DFT results

At the PBEsol level, NbNiSi2 (P4/nmm) shows an average volume per atom of 14 Å³/atom. At the PBEsol level, GdPd2Si (Pnma) shows an E_form of -1.0 eV per atom. At the PBEsol level, a (0 0 1)-oriented monoclinic Na3ScF6 surface (8.1 Å thick film) shows a computed minimum vertical band gap of 6.416 eV. According to HSEsol, a (0 0 1)-oriented Au6Ag5In surface (Immm) (6.1 Å thick film) (remark: doubtful) has an electron work function of 4.7 eV. According to vdW-DF-cx, Ga replacing Ge (site 3 of 3) in ordered Ge0.75Si0.25 (Pmc21) (1 of 24 replaced) (remark: doubtful: it includes the strain energy of another functional's geometry) has a ΔE_sub of 0.2 eV. At the MACE-MPA-0 (machine-learned potential) level, a neutral Si vacancy in Ca2Ir2GeSi (P4mm) (24-atom supercell, referenced to the pure elements) shows a formation energy E_f of 3.1 eV. According to r²SCAN+D3(BJ), P replacing Se (site 2 of 2) in W3ReS4Se4 (Pmm2) (1 of 8 replaced) has a density of electronic states g(E) within roughly 0.4 eV on either side of the Fermi level of 0.285 states/eV per atom, a spin polarisation in the vicinity of the Fermi level of 3.98 %, a total spin moment per cell of 0.536 μB and a maximum local spin moment of 0.269 μB. According to HISS, the (001) surface of K2Pd3Te4 (Fmmm) (13.5 Å film) has an ionization potential (IP) of 4.1 eV. At the PBEsol+DMFT level, Mn2Cr3AlS8 (R-3m) shows a maximum PM-phase persistent d-shell moment of 4.721 μB and a largest instantaneous d-shell moment m_inst of 4.752 μB. At the r2SCAN level, a (0001)-oriented RhCo4 surface (R-3m) (10.1 Å thick film) shows an electron work function of 4.9 eV. According to GAM, Bi substituting for V in Rb2VAs2 (Ibam) (1 in 6) has a total spin moment per cell of 4 μB and a maximum local spin moment of 1.587 μB. At the HSE06 level, a neutral Pd-on-Te antisite defect (site 2 of 2) in La4IrPdTe2 (P2/m) (32-atom supercell, referenced to the pure elements) (remark: doubtful: it includes the strain energy of another functional's geometry) shows a formation energy E_f of 2.6 eV. According to DD-RSH-CAM, Se replacing O in scheelite LuVO4 (6.25% Se-doped) has a computed max. energy gap near EF of 3.327 eV and a computed ε(lowest unoccupied) − ε(highest occupied) of 3.327 eV. Experiment gives undoped LuVO4 (I41/amd) a band gap of 3.79 eV (normal-incidence reflectance maximum). According to HSE06, BaAuGe (P213) has a density of electronic states g(E) within roughly 0.4 eV on either side of the Fermi level of 0.394 states/eV per atom. According to PBEsol, Ge replacing Fe in FeCo2Ga (Fm-3m) (1 of 8 replaced) has a density of electronic states g(E) within roughly 0.4 eV on either side of the Fermi level of 0.494 states/eV per atom, a spin polarisation in the vicinity of the Fermi level of -5.07 %, a total spin moment per cell of 36.05 μB and a maximum local spin moment of 2.784 μB. At the PET-MAD-S 1.6 (machine-learned potential) level, Y2RhSn (P21/m) shows an E_form of -0.9 eV per atom. According to PBEsol, a neutral Pt-on-Cu antisite defect (site 1 of 2) in FePtCu2 (I-4m2) (32-atom supercell) has a density of electronic states g(E) within roughly 0.4 eV on either side of the Fermi level of 0.720 states/eV per atom, a spin polarisation in the vicinity of the Fermi level of -54.52 % and a maximum local spin moment of 2.944 μB. According to HSE12s+SOC, InGaAs2 (Cmmm) (remark: doubtful: it includes the strain energy of another functional's geometry) has an InAs–GaAs mixing energy (P42/mnm endmembers as reference) of 13.97 meV/atom. At the MS2 level, Pt (Fm-3m) shows a density of electronic states g(E) within roughly 0.4 eV on either side of the Fermi level of 1.470 states/eV per atom. According to LDA, the (110) surface of ZrPdNiSn (F-43m) (9.1 Å film) has a computed band gap of 0.0 eV. According to r2SCAN, a neutral V vacancy in V2Al3 (C2/m) (30-atom cell, V-rich) has a formation energy E_f of 2.2 eV. According to HSE06, a (0 1 0)-oriented MgY3Pd2CuAl2 surface (Amm2) (6.2 Å thick film) has an electron work function of 2.8 eV. According to PBEsol, a neutral B interstitial in CrB2 (P63/mmc) (48-atom cell, Cr-rich) has a formation energy E_f of 2.1 eV. At the r2SCAN level, Mg4Zn2Cd2TeSSe6 (Cm) shows an average electron effective mass of 0.16 m₀.